Formula & Space group & Method & Remark & Maximum zone-center phonon frequency (no LO-TO splitting) [cm^-1] & observed \\
\hline
MoNbN2 & No. 187 & PET-MAD-S 1.6 (machine-learned potential) & without LO-TO splitting & 713 & - \\
Al2CuCo & No. 123 & SevenNet-0 (machine-learned potential) & without LO-TO splitting & 311 & - \\
MoGeSi & No. 107 & PET-OMat-S (machine-learned potential) & without LO-TO splitting & 336 & - \\
Al3PN2 & Cmc21 & PET-OMAD-S (machine-learned potential) & without LO-TO splitting & 669 & - \\
Sb4SeTe5 & C2/m & LDA & without LO-TO splitting & 173 & - \\
Ti2PdZn & P4mm & PET-OMat-S (machine-learned potential) & without LO-TO splitting & 290 & - \\
W2MoGe2Si4 & Imm2 & SevenNet-l3i5 (machine-learned potential) & without LO-TO splitting & 430 & - \\
InBP2 & No. 156 & PBEsol & without LO-TO splitting & 699 & - \\
TaYO4 & No. 14 & PBE & without LO-TO splitting & 839 & TaYO4 (C2/c): highest zone-centre phonon = 825 cm⁻¹ (powder, Raman at room temperature) \\
SnSi5 & No. 44 & PBEsol & without LO-TO splitting & 497 & - \\
B4N3P & Cm & PBEsol & without LO-TO splitting & 1374 & - \\
Ga2TeSe & P3m1 & MACE-MPA-0+D3(BJ) (machine-learned potential) & without LO-TO splitting & 265 & - \\
MgCaO4 & No. 14 & PBEsol & without LO-TO splitting & 896 & - \\
Sn3STe2 & P-3m1 & MACE-MPA-0 (machine-learned potential) & without LO-TO splitting & 182 & - \\
SnCu2Au & No. 40 & SevenNet-l3i5 (machine-learned potential) & doubtful: it relaxed to a cell whose proportions differ from the given one's by over 8%; without LO-TO splitting & 172 & - \\
Al2Ga2SiO8 & No. 12 & PBE & without LO-TO splitting & 842 & - \\
ordered NiGe0.5Si0.5 & No. 11 & PET-OMat-S (machine-learned potential) & without LO-TO splitting & 374 & - \\
Cu5Co & No. 10 & MACE-MPA-0 (machine-learned potential) & without LO-TO splitting & 237 & - \\
GaLiS2 & No. 164 & PBEsol & without LO-TO splitting & 379 & - \\
Fe6Mn & No. 12 & SevenNet-l3i5 (machine-learned potential) & without LO-TO splitting & 308 & - \\
PdCoFe2 & No. 123 & EAM (force field) & without LO-TO splitting & 283 & - \\
Ba6SiGeI4 & Fdd2 & SevenNet-0 (machine-learned potential) & without LO-TO splitting & 214 & - \\
ZnPd2La & No. 194 & PBEsol & without LO-TO splitting & 193 & - \\
W3MoSi8 & Immm & PET-MAD-S 1.6 (machine-learned potential) & without LO-TO splitting & 446 & - \\
VTiN2 & No. 123 & PET-OMat-S (machine-learned potential) & without LO-TO splitting & 540 & - \\
RuNiSi4 & P4/mmm & PBE & without LO-TO splitting & 382 & - \\
ordered Mg0.4Cd0.4Hg0.2S & No. 160 & PET-MAD-S 1.6 (machine-learned potential) & without LO-TO splitting & 378 & - \\
AlGa2PAs2 & No. 156 & PET-OMAD-S (machine-learned potential) & without LO-TO splitting & 418 & - \\
MnCoKAs2 & No. 119 & PBEsol & without LO-TO splitting & 311 & - \\
GaIn2PAs2 & No. 156 & PET-OMat-S (machine-learned potential) & without LO-TO splitting & 304 & - \\
Zn5SSe3Te & Imm2 & SevenNet-l3i5 (machine-learned potential) & without LO-TO splitting & 270 & - \\
B2NP & No. 160 & PET-OMat-S (machine-learned potential) & without LO-TO splitting & 984 & - \\